Compound, Symmetry, Case, Method, Result, experimental value
CsAs4O6Br, P6/mmm, -, HSE06, calculated least direct gap 4.60 eV, -
Mg1 Pd2 Sn1, "Fm-3m, No. 225", -, r2SCAN, volume 16.7 Å³ per atom, -
rhombohedral beta-cuprous thiocyanate, -, "temperature: 300, bands: hse06, carriers: holes, doping: 19", derived from HSE06 and from r2SCAN's bands fitted to HSE06's (with spin-orbit coupling), calculated band gap with spin-orbit coupling 3.38 eV, "band gap = 3.6 eV (beta, hexagonal (rhombohedral), powder, UV-visible absorption)"
Be1 La1 Si1, "P63/mmc, No. 194", -, PBE, volume 20.4 Å³ per atom, -
alpha-dipotassium ditelluride, -, -, r2SCAN+rVV10, density-of-states mass of the electrons 1.19 mₑ; electron mass in the lightest direction 0.09 mₑ; electron mass in the heaviest direction 6.59 mₑ; electrons' distance to the next band at their edge 0.13 eV; density-of-states mass of the holes 2.10 mₑ; hole mass in the lightest direction 0.63 mₑ, -
tetrapalladium sulfide, "P-421c, No. 114", -, r2SCAN+rVV10, energy of formation -0.23 eV per atom, formation enthalpy = -16.5 kcal/mol (298 K)
AgGaCl5, I-4, -, r2SCAN+rVV10, width of the clear window above the lowest plasmon 2.60 eV; width of the hyperbolic range of photon energy 1.79 eV; chroma C* 36; lightness L* 49; redness a* 15; yellowness b* 33, -
Ca1 N2 Sn1, "R-3m, No. 166", -, r2SCAN+rVV10, volume 13.0 Å³ per atom, -
Nd2 O8 P1 V1, "Pc, No. 7", -, r2SCAN, density 5.37 g/cm³; energy above competing phases 22 meV/atom, -
PbCl2-type thorium disulphide, "Pnma, No. 62", -, r2SCAN, mean electron mass 0.76 electron masses, -
B1 Cu2 Li1, "Cmcm, No. 63", -, r2SCAN+rVV10, calculated band gap 0.00 eV, -
HgZn3Te4, I-42m, -, r2SCAN+rVV10, volume 29.6 Å³ per atom, -